First-principles data

- niggliite (SnPt), (101̄0) face, 14.3 Å thick film: WC calculated band gap 0.00 eV; vs experiment: bulk SnPt (B8_1, P63/mmc): band gap 0 eV (a metal, no gap)
- Sc₉B₃In₂Sn in P3̄m1: PW91 ΔE_mix vs. Pm3̄m Sc₃BIn and Pm3̄m Sc₃BSn -3.438 meV/atom
- AlGa₂NP₂ in Imm2, (1 0 0) face, 3.6 Å thick film: PW91 E_vac − E_VBM 5.09 eV
- GaP, (110) film, about 10 Å thick: PBE+D4 calculated band gap 0.94 eV
- V2AlC MAX phase in P63/mmc, neutral Al vacancy, 32-atom cell: LDA density of states N(E) averaged over approximately E_F ± 0.4 eV 0.642 states/eV per atom
- ordered Zr₀.₂₅Ti₀.₇₅Li in I4mm: PW91 enthalpy of formation 0.11 eV per atom
- B1 AlN, (1 1 0) face, 21.5 Å thick film: r2SCAN conduction band minimum below the vacuum level 3.07 eV; vs experiment: AlN (P63mc): electron affinity 1.9 eV
- Zr₂TiN₃ (zirconium titanium nitride) in P3̄m1, (101̄0) face, 10.9 Å thick film: PBE work function 3.56 eV
- PdNiGeSi in P21, Cu substituting for Ni, 1 in 8: AM05 (remark: doubtful: it includes the strain energy of another functional's geometry) substitution energy E_sub 1.07 eV
- Zr₃RuW₂Si₃ (zirconium ruthenium tungsten silicide) in Amm2, (0 1 0) face, 18.3 Å thick film: r2SCAN work function 3.90 eV
- ZrGeO₄ in Cmmm, (0 1 0) face, 6.7 Å thick film: PBEsol average nearest-neighbor distance 1.912 Å, slab thickness between the outermost nuclei 6.125 Å, shortest interatomic distance 1.840 Å
- CdZnGeO4 in Pmma: LDA conduction-band effective mass 0.19 m0
- Na₂WO₄ (sodium tungsten oxide) in Fd3̄m: WC volume per atom 13.7 Å3/atom; vs experiment: volume 13.59 Å³/atom (298 K, diffraction)
- LiBiO₃ (lithium bismuth oxide) in R3̄c, (112̄0) face, 10.9 Å thick film: HSE06@PBE calculated band gap 1.09 eV; vs experiment: bulk LiBiO3 (Pccn): optical gap 1.8 eV (diffuse reflectance)
- monoclinic WO3 in P21/c: PBE0 calculated largest energy gap near the Fermi level 3.713 eV, calculated HOMO-LUMO gap 3.713 eV; vs experiment: band gap 2.6 eV (n-type)
- AlGaNP in P3m1, (112̄0) face, 3.5 Å thick film: HSE06 E_vac − E_VBM 6.29 eV
- Au-Cu compound AuCu₄ in R3̄m, (101̄1) face, 9.2 Å thick film: r²SCAN+rVV10 density of states N(E) averaged over approximately E_F ± 0.2 eV 0.281 states/eV per atom
- Na₆ZnGe₂ (sodium zinc germanide) in C2/m, (0 1 0) face, 10.4 Å thick film: PBEsol+D3(BJ) (remark: doubtful: it includes the strain energy of another functional's geometry) surface energy γ 0.64 J m-2
- GaAl2N3 in R3, Sn substituting for Ga (site 1 of 2), 1 in 8: MACE-MPA-0 (machine-learned potential) substitution energy E_sub 1.78 eV
- stannite-type SnZnCu₂S₄, Ga on the Sn site, substitution level 1/4: PBE (remark: doubtful: it includes the strain energy of another functional's geometry) substitution energy E_sub -0.86 eV
- hcp Ni, (0001) face, 10.2 Å thick film: LDA surface energy γ 2.40 J m-2; vs experiment: Ni (Fm-3m): mean surface energy 2.28 J/m² (crystal-vapor)
- Co3Ge2 in P-6m2, (11-20) surface, 7.8 Å film: PBE (remark: doubtful: it includes the strain energy of another functional's geometry) surface energy γ 1.39 J m-2
- La₂S₃ (lanthanum sulfide) in Pnma, (0 1 0) face, 8.2 Å thick film: LDA calculated minimum vertical band gap 1.604 eV; vs experiment: bulk La2S3 (γ, Th3P4-defect structure, I-43d): optical gap 2.9 eV
- ordered W₀.₅Mo₀.₅GeSi in C2/m, neutral Mo vacancy, 36-atom cell, μ_i = μ_i(pure element): r2SCAN (remark: doubtful: it includes the strain energy of another functional's geometry) defect formation enthalpy ΔH_f 3.26 eV
- BiTl₂SbSe₄ in C2/m, (0 1 0) face, 6.3 Å thick film: LDA (remark: doubtful: it includes the strain energy of another functional's geometry) surface energy γ 0.63 J m-2
- ferroelectric LiNbO3 in R3c, (11-20) surface, 5.1 Å film: PBEsol average nearest-neighbor distance 1.853 Å, slab thickness between the outermost nuclei 4.732 Å, shortest interatomic distance 1.785 Å
- GeBi₂Te₄, neutral Bi-on-Te antisite defect (next to 3 Ge) in a sheet, +1% in-plane biaxial strain, 28-atom supercell: r2SCAN (remark: doubtful) work function 4.91 eV
- TiZrCN in P4/mmm: r²SCAN+rVV10 calculated band gap 0.00 eV
- SrMn₂As₂ (strontium manganese arsenide) in P3̄m1, neutral As vacancy, biaxially strained by -1.6% in the (0001) plane (ordered-cell indices), supercell of 30 atoms: PBE average nearest-neighbor outward relaxation at the defect site -0.132 Å, maximum change in position of a host atom 0.368 Å
- theta-Al₂O₃, (0 0 1) face, 10.9 Å thick film: SCAN conduction band minimum below the vacuum level 3.50 eV; vs experiment: Al2O3 (amorphous): electron affinity 3 eV
- K-Hg compound KHg₂ in Imma, neutral K vacancy, 24 atoms per supercell: PBEsol density of states N(E) averaged over approximately E_F ± 0.4 eV 0.463 states/eV per atom
- ordered Cd₀.₅Zn₀.₅Se in R3m, (112̄0) face, 8.4 Å thick film: Stillinger-Weber (force field) surface energy γ 0.83 J m-2